* BeCu2HfTe4 in I-4: PBEsol mean electron effective mass 0.52 electron masses
* Lu1 Ni1 Zn4 in F-43m, #216: HISS density of states within about 0.2 eV of the Fermi level 0.471 states/eV per atom
* magnesium pyrovanadate (Mg2V2O7) in C2/m, #12: optB88-vdW (remark: doubtful) mean electron effective mass 2.32 electron masses
* C1 S14 in R-3m, #166, under 2 GPa: rVV10 hole mass (harmonic mean over directions) 3.252 m_e
* C6 N6 O3 in P2_1, #4, biaxially strained by +1.5% in the (001) plane: r2SCAN+D3(BJ) lattice constant a 6.016 Å, lattice constant b 7.621 Å, lattice constant c 8.953 Å, density 1.725 g/cm³, mean distance to the nearest neighbour 1.257 Å, shortest distance from O to its first shell of neighbours 1.191 Å [observed: C6 N6 O3 (P21): a = 6.093, b = 7.504, c = 9.297 Å (293 K, on the paper's own axes)]
* Cu2 Ni2 Rh1 Ta1 in Imm2, #44: HSE06 calculated band gap 0.00 eV
* Ba1 Mg2 O8 P2 in P-3, #147, biaxially strained by -1% in the (0001) plane: rSCAN calculated smallest direct gap 5.539 eV
* Pt3 Si3 Ti2 Zr1 in P3m1, #156, biaxially strained by -2% in the (0001) plane: r2SCAN volume 17.2 Å³ per atom
* Mg1 Ni1 O2 in P4/mmm, #123: WC net magnetic moment 0.33 μB per atom
* Au1 Hg4 in I4/mmm, #139: PBEsol (remark: without LO-TO splitting) highest zone-center phonon frequency 96 cm⁻¹
* NbIr in P4/mmm: AM05 volume 15.5 Å³ per atom [observed: volume = 15.68 Å³/atom (diffraction)]
* Cr1 Fe2 P4 Ru1 in Pm, #6: LDA (remark: doubtful: it includes the strain energy of another functional's geometry) formation energy -0.67 eV per atom
* Cd1 Mg3 S4 in P-43m, #215: evGW0@PBEsol onset of strong absorption (10 per μm) 5.139 eV, reflectance at 589 nm 11.80 %, refractive index at 589 nm 2.046, extinction coefficient at 589 nm 0.000, refractive index at 193 nm 2.699, extinction coefficient at 193 nm 0.695
* La2Cu2AlGa5 in Amm2, +1.2% uniaxial strain along [001]: r2SCAN+D3(BJ)-ATM density of states within about 0.2 eV of the Fermi level 0.315 states/eV per atom, energy relative to the unstrained cell 0.992 meV/atom, uniaxial stress, positive in tension 1.234 GPa
* Bi1 Fe2 Na1 O6 in R3, #146, ferromagnetic order: r2SCAN net magnetic moment 0.80 μB per atom
* CsMnBr3 in P63/mmc: PBEsol (remark: not the ground state) volume 31.5 Å³ per atom [observed: volume = 32.76 Å³/atom (diffraction)]
* Bi3 Cs1 Rb1 in Fmmm, #69: MVS density of states within about 0.2 eV of the Fermi level 0.090 states/eV per atom
* C2H2N2Se in Pnma, #62: r2SCAN-L (remark: doubtful) hole mass (harmonic mean over directions) 3.322 m_e
* tin (Sn) in Cmcm, #63, biaxially strained by -1.5% in the (001) plane: HSE06 volume 37.1 Å³ per atom [observed: unstrained Sn (I41/amd): volume = 27.06 Å³/atom (298 K, diffraction)]
* Cd3 Se2 Sn2 Te3 in C2/m, #12, biaxially strained by +1.5% in the (001) plane: r2SCAN lattice constant a 14.40 Å, lattice constant b 4.392 Å, lattice constant c 10.48 Å, density 6.525 g/cm³, mean distance to the nearest neighbour 2.870 Å, shortest distance from Cd to its first shell of neighbours 2.822 Å
* Au3 Ge1 in Pmmn, #59: AM05 volume 17.1 Å³ per atom
* Ba2HfOS3 in Immm, +0.5% biaxial strain in the (001) plane: vdW-DF-cx volume 24.0 Å³ per atom
* iron monoaluminide (FeAl) in Pnma, #62: PBEsol+DMFT largest lasting moment of a d shell in the paramagnet 1.178 μB, largest instantaneous moment of a d shell 2.018 μB, mass enhancement of the quasiparticles 2.648
* Pt3PdGe4 in Pm: r2SCAN density 12.46 g/cm³, mean distance to the nearest neighbour 2.486 Å, lattice constant a 5.772 Å, lattice constant b 3.681 Å, lattice constant c 6.163 Å, β of the conventional cell 90.09 °